Calculated properties

Formula  Space group  Method  Result  expt.
cubic BaRa3I8  Pm-3m, #221  HSE06  calculated E_g (direct) 4.60 eV  -
Cs3Ca2I7  I4/mmm  HSE06  calculated E_g (direct) 4.98 eV; calculated band gap in the presence of spin-orbit coupling 4.54 eV  -
monoclinic AlLiF4  C2/m, #12  HSE06  calculated E_g (direct) 9.29 eV  -
rhombohedral LiScS2O8  R3, #146  HSE06  calculated E_g (direct) 6.77 eV  -
cubic MgRbBO3  P213, #198  HSE06  calculated E_g (direct) 6.43 eV  -
Sr3UO6  P21/c  HSE06  calculated E_g (direct) 4.17 eV  -
BaSrPdO3  Imm2  r2SCAN  calculated E_g (direct) 0.95 eV  -
monoclinic V2AgKO6  C2/c, #15  HSE06  calculated E_g (direct) 3.35 eV  -
orthorhombic AgAsS  Pnma, #62  HSE06  calculated E_g (direct) 0.72 eV  -
tetragonal Be2LiNaF6  P43212, #96  HSE06  calculated E_g (direct) 9.61 eV  -
MoSe2  P31m  HSE06  calculated E_g (direct) 0.90 eV  MoSe2 (P63/mmc): smallest direct gap 1.47 eV (single crystal, optical absorption)
rhombohedral GeSb2Te4  R3m, #160  HSE06  calculated E_g (direct) 0.45 eV  -
zabuyelite (Li2CO3)  C2/c  HSE06+D3  calculated E_g (direct) 7.39 eV; ρ 2.19 g/cm3; E_hull (compound itself excluded from the hull) -233 meV atom⁻¹  optical gap 7.5 eV (roughly, between 7.1 and 7.6 eV by the onset's assumed shape, at 295 K, by reflection electron energy loss spectroscopy), density 2.11 g/cm³ (273 K)
cubic ZnLu2Se4  Fd-3m, #227  HSE06  calculated E_g (direct) 1.09 eV  -
monoclinic Ta2O3BrCl3  C2/m, #12  HSE06  calculated E_g (direct) 3.58 eV  -
rhombohedral BiI3  R-3, #148  HSE06+D3  calculated E_g (direct) 3.05 eV; ρ 6.08 g/cm3; E_hull (compound itself excluded from the hull) -145 meV atom⁻¹  smallest direct gap 1.96 eV (single crystal, spectroscopic ellipsometry), density 5.64 g/cm³ (293 K)
orthorhombic HgCsSbSe3  Cmc21, #36  HSE06  calculated E_g (direct) 1.84 eV  HgCsSbSe3 (Cmcm): band gap 1.6 eV (powder, diffuse reflectance)
tetragonal InRbTe2  I4/mcm, #140  HSE06  calculated E_g (direct) 2.17 eV  -
tetragonal ThLuO3Br  P4/nmm, #129  HSE06  calculated E_g (direct) 5.28 eV  -
triclinic KGeTaS5  P1, #1  HSE06  calculated E_g (direct) 2.09 eV; calculated band gap in the presence of spin-orbit coupling 2.06 eV  -
Li2TiO3  Cmc21  HSE06  calculated E_g (direct) 5.87 eV  -
tetragonal Cu2BaSe2  I4/mmm, #139  HSE06  calculated E_g (direct) 1.22 eV  Cu2BaSe2 (Pnma): band gap 1.8 eV (powder, 295 K, diffuse reflectance)
monoclinic LiSbP2Se6  P21, #4  r²SCAN+rVV10  calculated E_g (direct) 2.02 eV  -
tetragonal FeNi2LiO4  I4/mmm, #139  r²SCANh  calculated E_g (direct) 2.97 eV; ρ 5.74 g/cm3  -
orthorhombic CuBSeS  I212121, #24  HSE06  calculated E_g (direct) 2.58 eV  -
NaBP2O7  Aem2  HSE06  calculated E_g (direct) 7.77 eV  -
hexagonal AlGaSiO4  P63, #173  r²SCAN+rVV10  calculated E_g (direct) 4.15 eV  -
monoclinic ZrLi2O3  C2/c, #15  HSE06  calculated E_g (direct) 5.52 eV  smallest direct gap 5.5 eV (powder, UV-vis diffuse reflectance)
Na3ScAl2F12  C2  r2SCAN  calculated E_g (direct) 6.80 eV  -
triclinic Ti6Cd6TeO20  P1, #1  HSE06  calculated E_g (direct) 3.43 eV; calculated band gap in the presence of spin-orbit coupling 3.33 eV  -
monoclinic SiO2H2F2  P21/c, #14  r2SCAN  calculated E_g (direct) 7.18 eV  -
triclinic RbC4N3  P-1, #2  r2SCAN  calculated E_g (direct) 4.07 eV  -